Formula	Symmetry	Case	Theory	Volume [Å³ per atom]	lab value
HfTiN2	P4/mmm	-	r²SCAN	10.6	-
ordered InSb$_{0.5}$As$_{0.5}$	Cm, No. 8	atomic ordering with Cm symmetry	MS2	31.4	-
Bi$_{3}$SbSeTe$_{5}$	Pm, No. 6	-	PET-MAD-S 1.6+D3(BJ) (machine-learned potential)	33.4	-
delta2-MoN	-	under uniaxial strain of -1% in the [1-100] direction	PET-OMAD-S (machine-learned potential)	9.7	unstrained MoN (P63mc): volume = 10.01 Å³/atom (diffraction)
alpha-Si$_{3}$N$_{4}$	-	-	PBE	10.7	volume = 10.49 Å³/atom (diffraction)
cubic LaScO$_{3}$	-	-	PBEsol	13.0	LaScO3 (Pnma): volume = 13.31 Å³/atom (diffraction)
Hf3Ti2Ga3	P63/mcm	+0.8% biaxial strain in the (0001) plane	PBEsol	17.9	-
GeSi$_{2}$	P3m1, No. 156	-	PBEsol	20.8	-
Pb$_{2}$ZrTiO$_{6}$	P4/mmm, No. 123	-	SevenNet-l3i5 (machine-learned potential)	13.8	-
Cd$_{7}$Ge	P4/mmm, No. 123	-	PBEsol	20.9	-
Hf$_{4}$C$_{3}$N	Cmmm, No. 65	under uniaxial strain of +3% in the [100] direction	PET-OMAD-S (machine-learned potential)	12.2	-
CuSe	P6$_{3}$mc, No. 186	-	rev-vdW-DF2	20.4	CuSe (P63/mmc): volume = 19.31 Å³/atom (diffraction)